Simulation summary

With PET-OMAD-S (machine-learned potential), we obtain for Pb2GeSe3 in P-3m1, No. 164 a G_VRH of 25.28 GPa, a VRH Young's modulus of 65.28 GPa, an elastic stiffness constant C11 of 83.88 GPa, an elastic stiffness constant C12 of 25.61 GPa, an elastic stiffness constant C13 of 44.25 GPa and an elastic stiffness constant C33 of 73.28 GPa.
Calculations on Li2AsPS6 in Cm, No. 8 (under biaxial strain of +2% in the (100) plane) with GLLB-SC yield an electron effective mass m* of 2.45 m₀.
With PET-OMat-S (machine-learned potential), we obtain for strontium ruthenium oxide (SrRuO3) in Imma, No. 74 (under biaxial strain of -0.75% in the (001) plane) a V/N of 12.3 Å³/atom. Measurements on unstrained SrRuO3 (Pnma) find a volume of 12.08 Å³/atom (diffraction).
Calculations on α-AlF3 (8 GPa) with mBJ yield an electron effective mass m* of 0.62 m₀.
Calculations on Ir2Cu3Al3 in P-6m2 with DFT-PBEsol yield a V/N of 14.3 Å³/atom.
With DFT-PBE, we obtain for rock-salt NaH a V/N of 14.3 Å³/atom. As measured, it has a volume of 14.53 Å³/atom (diffraction).
With CHGNet 0.3.0 (machine-learned potential), we obtain for In4AsN3 in P-43m, No. 215 (uniaxially strained by +1.5% along [001], zero transverse strain) an energy difference ΔE with respect to the unstrained lattice of 0.925 meV per atom and a uniaxial normal stress (compression negative) of 1.007 GPa.
Calculations on AgAsO3 in C2/c, No. 15 (applied [100]–[010] shear of +1.8%) with DFT-PBE yield a lowest optical phonon frequency at Γ (imaginary shown as negative) of 34.59 cm⁻¹.
Calculations on Au3RbNI in P3m1, No. 156 with PET-OMAD-S (machine-learned potential) yield an elastic stiffness constant C44 of 9.73 GPa.
Calculations on barium aluminum arsenide (Ba3AlAs3) in Cmce, No. 64 (under biaxial strain of +3% in the (001) plane) with DFT-PBEsol yield a V/N of 33.1 Å³/atom. When unstrained Ba3AlAs3 (Cmce) is measured, the volume is 32.33 Å³/atom (200 K, diffraction).
Calculations on Cu2GaAlO4 in P-3m1 with DFT-PBE yield a computed direct band gap of 1.936 eV.
With PET-OMAD-S (machine-learned potential), we obtain for LuIn3 intermetallic in Pm-3m, No. 221 a bulk elastic modulus of 63 GPa.
With revPBE, we obtain for delta-HfN (under biaxial strain of +2.25% in the (001) plane) a DOS near E_F (about ±0.2 eV) of 0.324 states/eV per atom and a mean Fermi velocity ⟨v_F⟩ of 10.19 10⁵ m/s.
With PET-MAD-S 1.6 (machine-learned potential), we obtain for CaAgAs in P-62m (+1.6% biaxial strain in the (0001) plane) (remark: without LO-TO splitting) an ω_max(Γ) of 230 cm⁻¹.
With DFT-PBEsol, we obtain for Sc5GaN6 in C2/m (on the lattice of Sc5InN6) a Debye temperature Θ_D from the average sound velocity of 751.4 K.
With MACE-MPA-0 (machine-learned potential), we obtain for cobalt manganese vanadium oxide (CoMnV2O7) in C2, No. 5 (-3% [010] uniaxial strain) an energy difference ΔE with respect to the unstrained lattice of 2.744 meV per atom and a uniaxial normal stress (compression negative) of -2.144 GPa.
With PET-OMat-S (machine-learned potential), we obtain for a sheet of GaS a ΔE_f of -0.63 eV atom⁻¹.
Calculations on Ti3Mo3C2N4 in P3m1 (on the lattice of Hf3Mo3C2N4) with DFT (LDA) yield a DOS near E_F (about ±0.4 eV) of 0.491 states/eV per atom.
With DFT-PBEsol, we obtain for TaW in Cmmm a DOS near E_F (about ±0.2 eV) of 0.743 states/eV per atom and a mean Fermi velocity ⟨v_F⟩ of 6.527 10⁵ m/s.
Calculations on niobium vanadium tungsten silicide (NbV2WSi8) in Pmmm, No. 47 (8 GPa) with DFT-PBEsol yield a DOS near E_F (about ±0.4 eV) of 0.330 states/eV per atom.
With DFT-PBEsol, we obtain for Hf2GeTiO8 in Pmm2 a computed direct band gap of 1.415 eV.
With PET-MAD-S 1.6 (machine-learned potential), we obtain for rhombohedral RbGeI3 in R3m (+1.5% biaxial strain in the (10-10) plane) a V/N of 45.0 Å³/atom. Experimentally, unstrained RbGeI3 (Pm-3m) has a volume of 43.07 Å³/atom (diffraction).
Calculations on In3O4I in P4/mmm, No. 123 with DFT-PBE (remark: doubtful) yield a DOS near E_F (about ±0.2 eV) of 0.028 states/eV per atom.
With DFT-PBE, we obtain for rock-salt CaS in Fm-3m (+1.5% biaxial strain in the (001) plane) a computed direct band gap of 3.168 eV. As measured, unstrained CaS (NaCl type, Fm-3m) has a smallest direct gap of 5.34 eV (single crystal, 2 K, direct gap at X point).
Calculations on cesium copper indium bromide (Cs2CuInBr6) in Fm-3m, No. 225 with HSE06+D3(BJ) yield a computed direct band gap of 0.395 eV.
Calculations on AsS in C2/c, No. 15 with DFT (LDA) (remark: doubtful: it includes the strain energy of another functional's geometry) yield an energy per atom referenced to the P21/c structure of 8.06 meV per atom.
With DFT-PBE, we obtain for tin germanide (SnGe) in I-4m2, No. 119 an a of 5.537 Å, a c-axis length of 3.100 Å, a calculated density of 6.686 g/cm³, an average nearest-neighbor distance ⟨d_NN⟩ of 2.875 Å, a shortest Sn–X distance (X in the first shell) of 2.875 Å and a maximum first-shell bond length around tin of 3.100 Å.
Calculations on a sheet of MnBr2 (+1% biaxial strain in its plane) with DFT-PBE yield a net spin moment of 1.67 μB/atom.
With DFT-PBEsol, we obtain for CsCdSb in P4/nmm (remark: without LO-TO splitting) an ω_max(Γ) of 138 cm⁻¹.
With PBE+D3(BJ), we obtain for LaOI in P4/nmm a V/N of 25.7 Å³/atom. Measurements on it find a volume of 26.12 Å³/atom (diffraction).
Calculations on Ru5Co intermetallic in P-3m1, No. 164 (under biaxial strain of +3% in the (0001) plane) with DFT-PBE yield a V/N of 13.9 Å³/atom.
With PBEsol+U, we obtain for TiHfPbCaO6 in P-42c, No. 112 (remark: doubtful) an electron effective mass m* of 1.26 m₀.